Computed values

According to PBEsol+D3(BJ)-ATM, zinc(II) selenide (P4/nmm) (+3% biaxial strain in the (001) plane) has a strain energy E_s of 7.664 meV per atom and a mean in-plane stress (negative in compression) of 1.954 GPa. According to PBEsol, Cu2PdSn (Fm-3m) has a ΔE_f of -0.17 eV/atom. According to PET-MAD-S 1.6 (machine-learned potential), TiHfMoSi6 (P2) (remark: without LO-TO splitting) has a highest Γ-point phonon frequency of 390 cm^-1. At the TPSS level, NbIrCoNi (Pmmm) shows a calculated electronic band gap of 0.00 eV. According to r2SCAN, AlPt2 (I4/mmm) has a cell volume per atom of 14.6 Å3/atom. According to PBE, MnAg2Sn2 (Imma) has a length of lattice vector a of 4.549 Å, a cell parameter along the b axis of 4.567 Å and a lattice constant c of 20.45 Å. At the PBEsol level, W2MoN3 (P-6m2) (-2% biaxial strain in the (0001) plane) shows a mean density of states in a window of roughly ±0.2 eV centred on E_F of 0.497 states/eV per atom, a strain energy E_s of 18.87 meV per atom and a mean in-plane stress (negative in compression) of -15.33 GPa. According to MACE-MPA-0 (machine-learned potential), CrMoN2 (P-3m1) (P-3m1 order with 62% unlike pairs) has an isotropic shear modulus μ (Hill approximation) of 175.6 GPa, a Young's modulus (Voigt–Reuss–Hill average) of 455.7 GPa, a highest Gamma-point phonon wavenumber of the calculated cell of 649.7 cm^-1, a Poisson's ratio (Hill) of 0.298, a v_L (polycrystal) of 8.771 km s⁻¹ and an isotropic aggregate V_S of 4.706 km s⁻¹. According to PW91, L12 Pt3Fe (Pm-3m) (remark: not the ground state) has a bulk modulus B_0 of 223 GPa. At the PBEsol level, chalcopyrite zinc germanium arsenide (I-42d) (-1.5% biaxial strain in the (110) plane) shows a strain energy E_s of 4.739 meV per atom and a mean in-plane stress (negative in compression) of -2.232 GPa. According to r2SCAN, V2Nb3Ta2C7 (R3m) has a length of lattice vector a of 3.117 Å, a lattice constant c of 52.89 Å, a D_calc of 9.254 g/cm^3, a mean nearest-neighbor separation of 2.179 Å, a shortest Nb–neighbor distance in the first coordination shell of 2.207 Å and a maximum first-shell bond length around niobium of 2.248 Å. At the PET-MAD-S 1.6 (machine-learned potential) level, ScBN2 (P3m1) (remark: without LO-TO splitting) shows a highest Γ-point phonon frequency of 1119 cm^-1. At the rigid-ion Morse (force field) level, GeSiO4 (P2_1/c) (+1.5% uniaxial strain along [001]) shows a strain energy E_s of 2.165 meV per atom and a uniaxial normal stress (compression negative) of 5.256 GPa. At the PBEsol level, FePI (Pmn2_1) (on the lattice of FeAsI) shows a lowest Γ-point phonon frequency excluding acoustic modes (imaginary reported as negative) of 97.29 cm^-1. At the PBE level, IrCoCuAl (F-43m) shows a ΔE_f of -0.26 eV/atom. At the LAK level, ilmenite-type manganese metagermanate (R-3) (at 15 GPa) shows a directionally averaged hole effective mass (harmonic mean) of 2.745 mₑ and a largest single-site spin moment (m_max) of 4.483 μ_B. In experiments on MnGeO3 (R-3) at ambient pressure, the ordered moment is 4.6 μB (for Mn, 4.2 K, time-of-flight neutron powder diffraction). According to PBEsol, CsRbPb2I6 (P4/mmm) (at 1.5 GPa) has a cell volume per atom of 45.5 Å3/atom. According to revPBE, Ag (Fm-3m) has a mean density of states in a window of roughly ±0.2 eV centred on E_F of 0.281 states/eV per atom, a Fermi velocity averaged over the Fermi surface of 13.79 10⁵ m/s, an isotropic shear modulus μ (Hill approximation) of 24.69 GPa, a Young's modulus (Voigt–Reuss–Hill average) of 67.07 GPa, an elastic stiffness c11 of 96.50 GPa and an elastic stiffness c12 of 69.78 GPa. As measured, it has a shear modulus of 28 GPa (approximate), a Young's modulus of 76 GPa (fcc), a C11 of 124 GPa (fcc, 298 K) and a C12 of 92 GPa (fcc). According to rSCAN, Sn2Ge3Pb7 (P3m1) has a cell volume per atom of 35.7 Å3/atom. According to PET-OMat-S (machine-learned potential), Hf2Ta3N5 (R-3m) (remark: without LO-TO splitting) has a highest Γ-point phonon frequency of 542 cm^-1. At the PBE level, Hf4CN3 (C2/m) (+3% biaxial strain in the (001) plane) shows a maximum first-shell bond length around carbon of 2.311 Å and a strain perpendicular to the (001) plane of -1.560 %. At the r2SCAN level, HfZrSn2O8 (P2) (remark: doubtful) shows a directionally averaged hole effective mass (harmonic mean) of 2.413 mₑ. At the PBE level, rutile (titania) (remark: without LO-TO splitting) shows a highest Γ-point phonon frequency of 770 cm^-1. Experimentally, it has a highest zone-centre phonon of 828 cm⁻¹ (300 K, polarised Raman). At the PBE level, InAl5P6 (Cm) shows a directionally averaged hole effective mass (harmonic mean) of 0.412 mₑ. At the revPBE+D3(BJ) level, magnesium peroxide (R-3m) shows a cell volume per atom of 10.3 Å3/atom. At the PBEsol level, Sr2HfTiO6 (Amm2) (-2% biaxial strain in the (001) plane) (remark: doubtful) shows a directionally averaged hole effective mass (harmonic mean) of 1.408 mₑ. According to PET-OMat-S (machine-learned potential), LuCoMnO4 (R3m) has a lowest Γ-point phonon frequency excluding acoustic modes (imaginary reported as negative) of 89.37 cm^-1. At the LDA level, HfZr2N3 (P-3m1) shows a cell volume per atom of 11.4 Å3/atom. At the HSE06 level, a sheet of MoS3 (+0.75% uniaxial strain along a shortest lattice vector) (remark: doubtful: the cells may differ in a second way, such as a distortion that only some of them made, so their differences needn't come from the stated change) shows a calculated electronic band gap of 1.97 eV. According to PBEsol, Ca2HfSnO6 (Fm-3m) (on the lattice of Sr2HfSnO6) has a calculated electronic band gap of 3.45 eV. At the PBE+U level, STO (Amm2) (remark: doubtful) shows a cell volume per atom of 12.4 Å3/atom. In the lab, SrTiO3 (Pm-3m) shows a volume of 11.85 Å³/atom (diffraction). According to PET-MAD-S 1.6 (machine-learned potential), Na2In2S3 (C2/m) (remark: without LO-TO splitting) has a highest Γ-point phonon frequency of 332 cm^-1.